Calculated properties

Sc$_{2}$RuPd (P4/mmm) by r2SCAN -> V/N 17.0 Å³ per atom
gallium(II) telluride (R$\bar{3}$m), -1.5% [11$\bar{2}$0] uniaxial strain by rVV10 -> V/N 31.4 Å³ per atom; vs measured: unstrained GaTe (C2/m): volume = 29.94 Å³/atom (diffraction)
ordered KMg$_{0.5}$Cd$_{0.5}$As (P$\bar{4}$m2) by PBEsol -> V/N 26.5 Å³ per atom
PtAuAgIn (P4$_{2}$/mmc) by OFR2 -> V/N 17.1 Å³ per atom
ordered Mg$_{0.4}$Cd$_{0.2}$Zn$_{0.4}$Te (R3m) by r2SCAN -> V/N 31.9 Å³ per atom
BaCoSO (P21/m) by r2SCAN -> V/N 19.2 Å³ per atom
CaZnSn (C2/m) by WC -> V/N 23.2 Å³ per atom; vs measured: CaZnSn (P63mc): volume = 23.86 Å³/atom (diffraction)
Y$_{6}$C$_{3}$Se$_{2}$S (C2/m), +1.5% isotropic strain within the (001) plane by PET-MAD-S 1.6 (machine-learned potential) -> V/N 20.3 Å³ per atom
Rb$_{2}$SeF$_{4}$Br$_{2}$ (I4/mmm) by r2SCAN -> V/N 26.0 Å³ per atom
Al$_{3}$BNP$_{3}$ (Cm) by HSE06 -> V/N 15.5 Å³ per atom
Be2HgZnTe4 (Pmm2) by PET-OMAD-S (machine-learned potential) -> V/N 26.3 Å³ per atom
Ni$_{4}$Al$_{3}$Ge (Im$\bar{3}$m) by HSE06 -> V/N 11.8 Å³ per atom
ordered In$_{0.8}$Al$_{0.2}$As$_{0.2}$P$_{0.8}$ (R3m) by PET-MAD-S 1.6+D3(BJ) (machine-learned potential) -> V/N 24.8 Å³ per atom
TiIrBi (F$\bar{4}$3m) by TPSSh -> V/N 20.4 Å³ per atom
ordered ReSTe$_{0.5}$Se$_{0.5}$ (Imm2) by vdW-DF3-opt1 -> V/N 20.0 Å³ per atom
ordered BaZr$_{0.5}$Ti$_{0.5}$O$_{3}$ (Fm$\bar{3}$m), +1.5% [111] uniaxial strain by MACE-MPA-0 (machine-learned potential) -> V/N 14.3 Å³ per atom